Computed values

compound & symmetry & system & functional & result & measured \\
\hline
PtTl$_{2}$Cl$_{6}$ & Fm-3m, no. 225 & - & r²SCAN+rVV10 & volume 25.3 Å³/atom & volume 25.79 Å³/atom (diffraction) \\
Mg2CdZnS4 & I-42m & (102) surface & DFT-r2SCAN & ionization energy 6.54 eV & - \\
TcMo & Pm-3m, no. 221 & - & DFT-r2SCAN & shear modulus 108 GPa; Young's modulus 290 GPa & - \\
ZnLaPO & P4/nmm, no. 129 & - & r²SCAN+rVV10 & lattice thermal conductivity in its best direction at 300 K by the Boltzmann equation in r2SCAN 11.01 W/(m K) & - \\
GaEr$_{2}$S & Cmcm, no. 63 & (010) surface & r²SCAN+rVV10 & surface energy 0.97 J/m2 & - \\
Re3Ni4 & I4/mmm & - & DFT-r2SCAN & bulk modulus 297 GPa & - \\
Ac3SnSe2 & P-3m1 & - & r²SCAN+rVV10 & energy of formation -1.73 eV/atom & - \\
Cu3TaTe4 & P-43m & - & DFT-r2SCAN & lattice thermal conductivity along a at 300 K by the Boltzmann equation in r2SCAN 4.37 W/(m K); lattice thermal conductivity along b at 300 K by the Boltzmann equation in r2SCAN 4.37 W/(m K); lattice thermal conductivity along c at 300 K by the Boltzmann equation in r2SCAN 4.37 W/(m K); free path beyond which half of the heat is carried at 300 K by the Boltzmann equation in r2SCAN 69.0 nm; mean lattice thermal conductivity with one isotope of each element at 300 K by the Boltzmann equation in r2SCAN 4.42 W/(m K); share of the heat-carrying phonons' scattering that is by four-phonon collisions at 300 K by the Boltzmann equation in r2SCAN 8.0 % & - \\